DFT results

Q: What does PET-MAD-S 1.6 (machine-learned potential) give for Ca2Zn4Si3Ge (Amm2, #38) (remark: doubtful: the cell and its end members may not have kept one structure)?
A: The energy of mixing from CaZn2Si2 and CaZn2Ge2 in the I4/mmm structure is 2.261 meV/atom.

Q: What does PBEsol give for MgHfPtZn intermetallic (F-43m, #216) ((001) biaxial strain, ε = -0.75%)?
A: The volume is 17 Å³/atom.

Q: What does PBEsol give for seifertite (SiO2)?
A: The volume is 8 Å³/atom.
When SiO2 (P3121) is measured, the volume is 12.58 Å³/atom (diffraction).

Q: What does r²SCAN give for CdHgSTe (R3m, #160) ((10-10) biaxial strain, ε = -1.2%) (remark: without LO-TO splitting)?
A: The highest zone-center phonon frequency is 286 cm-1.

Q: What does PET-OMAD-S (machine-learned potential) give for AgInSSe (Cc, #9)?
A: The shear modulus (Hill average) is 13.92 GPa, the Young's modulus (Hill average) is 38.39 GPa, the Poisson's ratio (Hill average) is 0.379, the longitudinal speed of sound in a polycrystal is 3.624 km/s, the transverse speed of sound in a polycrystal is 1.600 km/s and the elastic Debye temperature is 182.7 K.

Task: estimate the CHGNet 0.3.0 (machine-learned potential) result for hexagonal PdTe (remark: without LO-TO splitting).
Answer: highest zone-center phonon frequency 119 cm-1

Q: What does mBEEF give for potassium lithium beryllium phosphide (KLiBe2P2) (P-3m1, #164)?
A: The formation energy is -0.6 eV/atom.

Task: estimate the r²SCAN result for barium indium antimonide (BaIn3Sb) (I4mm, #107).
Answer: density of states within about 0.4 eV of the Fermi level 0.410 states/eV per atom and highest zone-centre vibration of the computed cell 149.0 cm⁻¹